Simulation summary

When In<sub>4</sub>Al<sub>3</sub>N<sub>7</sub> (R3m, no. 160) (using the Sc<sub>4</sub>Al<sub>3</sub>N<sub>7</sub> cell parameters) is calculated with HSE06, the calculated minimum direct band gap is 3.142 eV and the reciprocal of the direction-averaged inverse hole effective mass is 0.650 m_e.
When Ta<sub>3</sub>Nb<sub>2</sub>Pt (Cmmm, no. 65) is calculated with r2SCAN, the lattice parameter a is 4.612 Å, the lattice constant b is 13.55 Å, the unit-cell edge length c is 3.338 Å, the ρ is 14.71 g cm⁻³ and the mean nearest-neighbor separation is 2.795 Å.
We ran HSE06 on Ni<sub>8</sub>AuAgSn<sub>2</sub> (P3m1, no. 156) and found that its E<sub>form</sub> is 0.04 eV per atom.
When Ga₂CrTeO₈ (Cmmm, no. 65) (biaxially strained by +2.4% in the (001) plane, cell otherwise fixed) is calculated with PBEsol, the magnetic moment per atom is 0.17 μ_B/atom.
When AuSbTe<sub>2</sub> (Cmmm, no. 65) is calculated with AM05, the DOS near E<sub>F</sub> (about ±0.2 eV) is 0.472 states/eV per atom.
We ran PBEsol on HfZrSnSe<sub>6</sub> (P3m1, no. 156) and found that its DOS near E<sub>F</sub> (about ±0.2 eV) is 0.392 states/eV per atom.
We ran HSE06 on Zr6FeCd5 (Immm) (at 4 GPa) and found that its mean atomic volume is 19.9 Å³ per atom.
When V<sub>6</sub>Cu<sub>3</sub>Ag (Amm2, no. 38) (+2% (100) biaxial strain) is calculated with SevenNet-0 (machine-learned potential) (remark: doubtful: it relaxed to a cell whose proportions differ from the given one's by over 8%), the E<sub>strain</sub> is 6.882 meV atom⁻¹ and the mean biaxial stress (tension positive) is 3.832 GPa.
We ran G0W0+BSE on C<sub>14</sub>H<sub>24</sub>Si<sub>2</sub> (C2/m, no. 12) and found that its exciton binding energy (lowest direct state) is 2.516 eV and its BSE refractive index at 589 nm is 1.632.
We ran PBEsol on HfTa2Cu3Zn6 (Cmm2) and found that its DOS near E<sub>F</sub> (about ±0.4 eV) is 0.460 states/eV per atom, its isotropic shear modulus μ (Hill approximation) is 54.38 GPa, its Young's modulus (Voigt–Reuss–Hill average) is 143.8 GPa, its ν<sub>VRH</sub> is 0.323, its longitudinal sound velocity v<sub>l</sub> (polycrystalline) is 4.371 km s⁻¹ and its aggregate shear-wave velocity V<sub>S</sub> is 2.237 km s⁻¹.
When hcp Cu (P63/mmc) is calculated with ADP (force field), the mean atomic volume is 11.8 Å³ per atom. In experiments on Cu (Fm-3m), the volume is 11.79 Å³/atom (293 K, diffraction).
We ran r2SCAN on Ta<sub>6</sub>CrOsRu<sub>4</sub> (Immm, no. 71) and found that its DOS near E<sub>F</sub> (about ±0.4 eV) is 0.825 states/eV per atom.
When CuCrO<sub>4</sub> (Cmcm, no. 63) ([100] axis strained uniaxially by +0.8%) is calculated with r2SCAN (remark: doubtful: this method may have relaxed the cell to another structure than the given one), the lattice parameter a is 5.553 Å, the lattice constant b is 8.045 Å, the unit-cell edge length c is 6.248 Å and the ρ is 4.272 g cm⁻³. Experiment gives CuCrO4 (CrVO4 structure type, orthorhombic, Cmcm) a = 5.439, b = 8.972, c = 5.89 Å (300 K, Cmcm setting, x-ray powder diffraction, on the paper's own axes).
We ran PBEsol+U on SrTiO3 (R3m) and found that its E − E(P4mm) is 0.000 meV atom⁻¹.
When Ta<sub>7</sub>Fe (Im-3m, no. 229) is calculated with EAM (force field), the lowest Γ-point phonon frequency excluding acoustic modes (imaginary reported as negative) is 38.18 1/cm.
We ran PBEsol on Yb<sub>2</sub>FeH<sub>6</sub> (Fm-3m, no. 225) and found that its electron effective mass is 0.97 m_e.
We ran HSE06 on Ag<sub>3</sub>PO<sub>4</sub> (P-43n, no. 218) (+2.25% (001) biaxial strain) and found that its mean atomic volume is 14.2 Å³ per atom. Experimentally, unstrained Ag3PO4 (P-43n) has a volume of 13.68 Å³/atom (diffraction).
When C<sub>10</sub>H<sub>6</sub>S<sub>2</sub> (P-1, no. 2) (pressurized to 1.5 GPa) is calculated with r2SCAN+D3(BJ) (remark: doubtful), the reciprocal of the direction-averaged inverse hole effective mass is 2.446 m_e.
When beta-cristobalite SiO<sub>2</sub> (I-42d, no. 122) is calculated with HSE06, the calculated minimum direct band gap is 7.593 eV and the reciprocal of the direction-averaged inverse hole effective mass is 2.511 m_e. When SiO2 (P42/mnm) is measured, the optical gap is 8.75 eV (single crystal, 290 K, optical absorption threshold).
When Sn4CdS4Te (I4/m) (on the lattice of Pb4CdS4Te) is calculated with sX-LDA, the calculated minimum direct band gap is 1.038 eV.
We ran r2SCAN+rVV10 on H<sub>2</sub>Mn<sub>2</sub>O<sub>3</sub> (P-3m1, no. 164) (remark: not the ground state) and found that its E<sub>form</sub> is -1.56 eV per atom.
We ran HSE06 on Cu2GeSe3 (Cc) (+2.4% shear strain between [100] and [010]) and found that its calculated electronic band gap is 0.50 eV. Measurements on unstrained Cu2GeSe3 (Cc) find a band gap of 0.81 eV (300 K, optical absorption edge).
We ran revTPSS on Cu<sub>10</sub>AlPt (P-62m, no. 189) and found that its E<sub>form</sub> is -0.10 eV per atom.
We ran PBEsol+SOC on Fr3RbCu4 (Pmmm) (remark: doubtful: it includes the strain energy of another functional's geometry) and found that its E<sub>form</sub> is 0.63 eV per atom.